Ti4NbCo (space group P4/mmm) (+2.25% shear strain between [001] and [100]) was studied in r²SCAN, where its mean nearest-neighbour (NN) spacing equals 2.704 Å, its shortest bond length from Nb to its first coordination sphere equals 2.911 Å and its maximum distance from Nb to its first-shell neighbors equals 2.996 Å.

Within PBEsol, W3TiV2C6 (space group P3m1) is found to have an electronic density of states near the Fermi level (within about 0.4 eV) of 0.481 states/eV per atom, a Voigt–Reuss–Hill shear modulus of 186.4 GPa, an E_VRH of 473.6 GPa, an elastic stiffness constant C11 of 579.8 GPa, an elastic stiffness constant C12 of 189.0 GPa and an elastic stiffness constant C13 of 256.7 GPa.

Within OFR2, TiAl2Si (space group I-4m2) is found to have an electronic density of states near the Fermi level (within about 0.2 eV) of 0.223 states/eV per atom and a Fermi velocity averaged over the Fermi surface of 2.885 10⁵ m/s.

Within EAM (force field), Co2Al3 (space group P-3m1) is found to have a Voigt–Reuss–Hill shear modulus of 23.09 GPa, an E_VRH of 63.97 GPa, an elastic stiffness constant C11 of 126.9 GPa, an elastic stiffness constant C12 of 95.16 GPa, an elastic stiffness constant C13 of 64.93 GPa and an elastic stiffness constant C33 of 135.5 GPa.

Within PET-MAD-S 1.6 (machine-learned potential), CdAsP (space group C2) is found to have a mean atomic volume of 24 A^3/atom.

Within PBEsol, ordered Mg0.4Zn0.6S0.8Te0.2 (space group R3m) is found to have a mean atomic volume of 22 A^3/atom.

Ag2ZrF6 (space group P-31m) was studied in HSE06, where its calculated lowest direct bandgap equals 4.589 eV.

AgCu2AsSe4 (space group I-42m) (on the lattice of AgCu2AsS4) was studied in HSE06, where its calculated bandgap equals 0.9 eV.

CrCu3 (space group Fm-3m) was studied in HSE06 (remark: not the ground state), where its mean atomic volume equals 13 A^3/atom.

Within PBEsol, SrBaNBr (space group R-3m) is found to have a mean atomic volume of 26 A^3/atom.

Within PET-OMat-S (machine-learned potential), Hg6SSe5 (space group P3m1) is found to have an elastic stiffness constant C44 of 13.10 GPa, a polycrystalline Poisson's ratio ν (Hill average) of 0.340, a polycrystalline P-wave velocity of 2.861 km/s, a vt (polycrystal) of 1.408 km/s and a Debye temperature derived from elastic moduli of 151.2 K.

Within PET-OMat-S (machine-learned potential), MnAl4 (space group Im-3m) is found to have a ΔHf of -0.1 eV/atom. In experiments on MnAl4 (P63/mmc), the formation enthalpy is -108.4 kJ/mol, or -0.2246 eV/atom.

SrAg2P4 (space group I4/mmm) was studied in r²SCAN, where its electronic density of states near the Fermi level (within about 0.2 eV) equals 0.340 states/eV per atom.

YGe2NbO8 (space group I-4m2) was studied in HSE06, where its calculated bandgap equals 4.5 eV.

Within r²SCAN, TaNbFe (space group Imma) is found to have a ΔHf of 0.2 eV/atom.

Within PBEsol, ordered FrMg0.5Zn0.5I3 (space group P-3m1) is found to have a ΔHf of -1.3 eV/atom.

Within LDA, HfFe5 (space group F-43m) is found to have a magnetic moment of 1.5 Bohr magnetons per atom.

Within PBEsol, CrAlH6 (space group R-3) is found to have a ΔHf of 0.1 eV/atom.

InAlBSb3 (space group P3m1) was studied in MS0, where its mean atomic volume equals 27 A^3/atom.

Within r²SCAN, Ga6N2PAs3 (space group P3m1) is found to have a ΔHf of -0.2 eV/atom.

In4GaP3As2 (space group R3m) (+3% uniaxial strain along [11-20]) was studied in MACE-MPA-0 (machine-learned potential), where its strain energy Es equals 4.947 meV/atom and its uniaxial stress (+ tensile, − compressive) equals 1.966 GPa.

MnRhPtIn (space group F-43m) was studied in r²SCAN, where its mean atomic volume equals 16 A^3/atom.

Within LDA (VWN), CaLa2InN (space group P4/mmm) is found to have an electronic density of states near the Fermi level (within about 0.2 eV) of 0.511 states/eV per atom.

NaZr2BiTe2 (space group R-3m) (at 1.5 GPa) was studied in PBEsol, where its mean atomic volume equals 26 A^3/atom.

TiAgAl5 (space group P4/mmm) was studied in PBEsol, where its room-temperature resistivity equals 29 micro-ohm cm.

Within HSE06, PdSn (space group Pnma) is found to have a calculated bandgap of 0.0 eV. In experiments on it, the band gap is 0 eV (B31, a metal, no gap).

ScO2 (space group C2/m) (+1.5% uniaxial strain along [100]) was studied in r²SCAN, where its strain energy Es equals 1.832 meV/atom and its uniaxial stress (+ tensile, − compressive) equals 3.755 GPa.

Within PBEsol, PtAu2Zn3 (space group P4/mmm) (remark: without LO-TO splitting) is found to have a highest optical phonon frequency at Γ of 195 cm⁻¹.

Tl2FBr (space group R-3m) was studied in HSE06, where its ΔHf equals -1.3 eV/atom.

Within HISS, Cd4SnSe5 (space group I4/mmm) (+2% uniaxial strain along [110]) is found to have an electronic density of states near the Fermi level (within about 0.2 eV) of 0.076 states/eV per atom, a strain energy Es of 2.818 meV/atom and a uniaxial stress (+ tensile, − compressive) of 1.833 GPa.

Within B3LYP, BaSb (space group P-6m2) is found to have a calculated bandgap of 1.1 eV.

Within HSE06, ZrTa3Al2 (space group Fmm2) is found to have a calculated bandgap of 0.0 eV.